hexagonal Co2S6Ta9 in P-62m, no. 189 (+0.75% biaxial strain in the (0001) plane) was studied in SevenNet-0 (machine-learned potential), where its strain energy Es equals 0.525 meV atom⁻¹ and its average of the two in-plane principal stresses (tension taken as positive) equals 0.591 GPa.
monoclinic CoGeNiSi in P2_1/m, no. 11 (+2% biaxial strain in the (010) plane) was studied in MACE-MPA-0 (machine-learned potential), where its strain energy Es equals 3.842 meV atom⁻¹ and its average of the two in-plane principal stresses (tension taken as positive) equals 2.389 GPa.
Within DFT (PBE), orthorhombic O4RuTi in Cmmm, no. 65 (-3% biaxial strain in the (100) plane) is found to have a maximum distance from O to its first-shell neighbors of 2.002 Å and an ε⊥ (normal to the (100) plane) of 1.027 %.
monoclinic AlGa2InO6 in Cm, no. 8 was studied in HSE06@PBE, where its theoretical bandgap equals 3.70 eV.
Within DFT (PBEsol), trigonal STeZn2 in P3m1, no. 156 (remark: without LO-TO splitting) is found to have a highest Γ-point phonon frequency of 298 cm⁻¹.
trigonal BGaInP3 in P3m1, no. 156 was studied in SCAN, where its theoretical bandgap equals 0.47 eV.
Within GFN1-xTB (tight binding), trigonal Si7Sn5 in P3m1, no. 156 (+0.8% biaxial strain in the (10-10) plane) is found to have an average volume per atom of 26.3 Å3/atom.
tetragonal NbO8Si2Y in I-4m2, no. 119 was studied in DFT (PBE), where its ρ_calc equals 4.476 g/cm3, its average nearest-neighbor distance ⟨dNN⟩ equals 1.732 Å, its a-axis lattice constant equals 6.734 Å, its lattice parameter c equals 5.987 Å and its average distance from the Y site to its 8 nearest neighbors equals 2.299 Å.
Within r2SCAN meta-GGA, orthorhombic Br3Cl3Cs2Sn2 in Pmm2, no. 25 (-1.2% biaxial strain in the (001) plane) is found to have a maximum distance from Br to its first-shell neighbors of 3.089 Å and an ε⊥ (normal to the (001) plane) of 1.051 %.
Within DFT (PBEsol), cubic NiSi in Fm-3m, no. 225 (remark: doubtful: it includes the strain energy of another functional's geometry) is found to have an E − E(P213) of 469.9 meV atom⁻¹.
Within DFT (PBE), trigonal Ba2S6TiV in P-3m1, no. 164 (+2.25% biaxial strain in the (0001) plane) is found to have a theoretical bandgap of 0.00 eV.
Within DFT (PBEsol), B1 LaSb is found to have an average volume per atom of 33.6 Å3/atom. Experimentally, it has a volume of 34.35 Å³/atom (diffraction).
Within PET-OMat-S (machine-learned potential), orthorhombic AsBGaSb in Pmm2, no. 25 (remark: without LO-TO splitting) is found to have a highest Γ-point phonon frequency of 534 cm⁻¹.
TiSiC2 in P3m1 (at 12 GPa) was studied in DFT (PBE), where its volume strain εV equals -5.726 %.
tetragonal Ag2I6LiSb in P4/m, no. 83 was studied in SevenNet-l3i5+D3(BJ) (machine-learned potential) (remark: without LO-TO splitting), where its highest Γ-point phonon frequency equals 250 cm⁻¹.
trigonal Ga2InN3 in P3m1, no. 156 (+2.4% uniaxial strain along [1-100], other dimensions held) was studied in HSE06@PBE, where its theoretical bandgap equals 1.39 eV.
spinel CdAl2O4 in Fd-3m was studied in GLLB-SC, where its me* equals 0.37 m0.
Within DFT-LDA, tetragonal NiP4Pb3 in I-42m, no. 121 (+1% biaxial strain in the (100) plane) is found to have a density of states within about 0.2 eV of the Fermi energy of 0.190 states/eV per atom, a strain energy Es of 1.156 meV atom⁻¹ and an average of the two in-plane principal stresses (tension taken as positive) of 0.789 GPa.
Within DFT-LDA, TaW2Nb2 in I4/mmm is found to have a density of states within about 0.2 eV of the Fermi energy of 0.739 states/eV per atom.
Within DFT (PBE), GaIn3O6 in Cm is found to have an average volume per atom of 13.3 Å3/atom.
Within r²SCAN+rVV10, Fe2Ta4S5Se5 in Cm (no spin) is found to have a theoretical bandgap of 0.00 eV.
Within DFT (PBEsol), AuCu3-type In3Sc (-2.4% uniaxial strain along [111]) (remark: doubtful) is found to have a Fermi velocity averaged over the Fermi surface of 5.692 10⁵ m/s.
Within optB88-vdW, Zr2Ti2Si3Ge in Pm (+2.25% shear strain between [100] and [001]) is found to have a theoretical bandgap of 0.00 eV.
Within DFT (PBEsol), rock-salt NSc (remark: without LO-TO splitting) is found to have a highest Γ-point phonon frequency of 305 cm⁻¹. Experiment gives NSc (Fm-3m) a highest zone-centre phonon of 340.7 cm⁻¹ (film, spectroscopic ellipsometry).